DFT results

## Cd3Y2In3 in P-6m2
PET-OMat-S (machine-learned potential) results
volume: 27.9 Å³/atom

## Ge1 Sb2 Se4 in No. 166
rev-vdW-DF2 results
volume: 25.2 Å³/atom

## C1 Hf1 N1 Si1 in No. 160
DFT-PBEsol results
volume: 9.9 Å³/atom

## Al1 Ga1 Ge2 Mn2 in No. 99, under biaxial strain of -2.4% in the (110) plane
MACE-MPA-0 (machine-learned potential) results
volume: 14.5 Å³/atom

## Re1 S8 Sn2 W1 in No. 156
DFT (LDA) results
volume: 18.9 Å³/atom

## Co1 Ir2 Ni5 Si8 in No. 6, external pressure of 3 GPa
GFN1-xTB (tight binding) results
remark: doubtful: it relaxed to a cell whose proportions differ from the given one's by over 8%
volume: 13.7 Å³/atom

## Cr2 P4 Ta1 W1 in No. 38, external pressure of 9 GPa
SevenNet-0 (machine-learned potential) results
remark: doubtful: it relaxed to a cell whose proportions differ from the given one's by over 8%
volume: 13.1 Å³/atom

## Li3FeN2 in Ibam, -0.5% uniaxial strain along [010]
DFT-PBEsol results
volume: 8.5 Å³/atom

## C1 Pb2 in No. 74
DFT (LDA) results
volume: 22.7 Å³/atom

## LaYAl2O6 in I-42m, -4.5% uniaxial strain along [001]
DFT-PBEsol results
volume: 10.3 Å³/atom

## Al2 F9 Ga1 in No. 123, [110] axis strained uniaxially by -0.5%
SevenNet-l3i5 (machine-learned potential) results
volume: 12.6 Å³/atom

## cubic PbZrO3 in No. 221, starting symmetry: Pmmm
DFT-PBEsol results
volume: 14.2 Å³/atom
experimental value: PbZrO3 (Pbam): volume = 14.25 Å³/atom (300 K, diffraction)